## Li$_{2}$AuBi [F$\bar{4}$3m]
PET-OMat-S (machine-learned potential) results
cell volume per atom: 19.8 A^3/atom
measured: volume = 18.38 Å³/atom (diffraction)

## CaSnZr2O6 [P4/mmm]
MACE-MPA-0 (machine-learned potential) results
remark: without LO-TO splitting
highest Γ-point phonon frequency: 771 1/cm

## Sc$_{3}$Ta$_{2}$N$_{3}$O$_{4}$ [I$\bar{4}$m2]
PW91 results
DOS within ~0.4 eV of E$_{F}$: 0.419 states/eV per atom

## GaInSb2 [Ima2]
PET-OMAD-S (machine-learned potential) results
formation energy from the elements: -0.08 eV per atom

## ordered GaTe$_{0.125}$Se$_{0.875}$ [P3m1]
PET-OMat-S+D3(BJ) (machine-learned potential) results
formation energy from the elements: -0.51 eV per atom

## tetragonal Ni₂AsBr [#115], uniaxial strain ε = +2.4% along [100]
GGA-PBEsol results
length of lattice vector c: 6.634 Å
ρ: 6.255 g/cm3
average nearest-neighbor distance: 2.302 Å
distance from nickel to the closest atom in its first coordination shell: 2.259 Å
longest Ni–X distance (X = first-shell neighbor): 2.418 Å
mean lateral strain ε$_{lat}$: -0.534 %

## Fe$_{2}$Pt$_{3}$Mn$_{3}$ [P$\bar{4}$m2]
GGA-PBE results
remark: not the ground state
cell volume per atom: 14.3 A^3/atom

## monoclinic Sn₂Pb₂SeSTe₂ [#6], (001) biaxial strain, ε = +0.5%
GGA-PBE results
unit cell dimension a: 7.708 Å
length of lattice vector b: 4.447 Å
length of lattice vector c: 7.708 Å
ρ: 6.790 g/cm3
average nearest-neighbor distance: 3.027 Å
distance from lead to the closest atom in its first coordination shell: 2.899 Å

## PdCo2 [P-3m1]
GGA-PBEsol results
ρ: 10.35 g/cm3
average nearest-neighbor distance: 2.457 Å
unit cell dimension a: 2.587 Å
length of lattice vector c: 6.210 Å
mean bond length between the Pd site and its 12 nearest neighbours: 2.611 Å

## anatase titanium dioxide, -3% (110) biaxial strain
DFT-LDA results
E$_{strained}$ − E$_{unstrained}$: 14.74 meV atom⁻¹
average in-plane stress (tensile positive): -6.893 GPa

## calcium copper titanate [Im$\bar{3}$], +0.75% (001) biaxial strain
SevenNet-0 (machine-learned potential) results
E$_{strained}$ − E$_{unstrained}$: 1.353 meV atom⁻¹
average in-plane stress (tensile positive): 2.763 GPa

## RuFe [Pm$\bar{3}$m]
GGA-PBE results
ρ: 10.08 g/cm3
average nearest-neighbor distance: 2.561 Å
unit cell dimension a: 2.957 Å
mean bond length between the Fe site and its 8 nearest neighbours: 2.561 Å

## SrCuSb [P6$_{3}$/mmc], -2% strain applied along the [0001] axis
r²SCAN results
unit cell dimension a: 4.529 Å
length of lattice vector c: 8.719 Å
ρ: 5.853 g/cm3
average nearest-neighbor distance: 2.878 Å
distance from antimony to the closest atom in its first coordination shell: 2.615 Å
longest Sb–X distance (X = first-shell neighbor): 2.615 Å
measured: unstrained SrCuSb (P63/mmc): a = 4.527, c = 8.749 Å (295 K, powder XRD)

## beta-Si3N4 [P63/m], +0.75% uniaxial strain along [0001]
non-SCC DFTB (tight binding) results
cell volume per atom: 10.5 A^3/atom
measured: unstrained Si3N4 (P63/m): volume = 10.39 Å³/atom (200 K, diffraction)

## WCoAl2 [P4/mmm]
GGA-PBEsol results
B$_{0}$: 198 GPa

## ordered Sn$_{0.2}$Si$_{0.8}$C [P3m1]
GGA-PBEsol results
B$_{0}$: 198 GPa

## HfZrTi2O8 [C222]
r²SCAN results
cell volume per atom: 12.8 A^3/atom

## InGaSe$_{3}$ [P6$_{3}$/mmc], in the unit cell of InGaS$_{3}$
GGA-PBEsol results
remark: doubtful
DOS within ~0.2 eV of E$_{F}$: 0.022 states/eV per atom

## Zr4Mo5Fe3 [C2/m]
GGA-PBE results
total magnetic moment per atom: 0.34 μB per atom

## ordered AlAs$_{0.5}$Sb$_{0.5}$ [R3m], +2% equibiaxial strain in (11$\bar{2}$0), other strain components zero
RPBE results
calculated min. direct gap: 0.219 eV

## tellurium-I, -3% (0001) biaxial strain
PET-OMat-S+D3(BJ) (machine-learned potential) results
cell volume per atom: 32.1 A^3/atom
measured: unstrained Te (P3121): volume = 33.94 Å³/atom (diffraction)

## MnFePd$_{3}$Ni$_{3}$ [P$\bar{4}$m2], +0.5% strain applied along the [110] axis
DFT-LDA results
DOS within ~0.2 eV of E$_{F}$: 0.783 states/eV per atom
degree of spin polarisation around E$_{F}$: -44.55 %
highest spin moment of any atom: 3.429 Bohr magnetons

## VNbO$_{4}$ [Cmmm], +0.8% (001) biaxial strain
GGA-PBEsol results
cell volume per atom: 10.9 A^3/atom

## ordered PtGe$_{0.5}$Si$_{0.5}$ [P4/mmm], under an applied pressure of 2 GPa
r²SCAN results
DOS within ~0.2 eV of E$_{F}$: 0.439 states/eV per atom
average Fermi velocity: 6.923 10⁵ m/s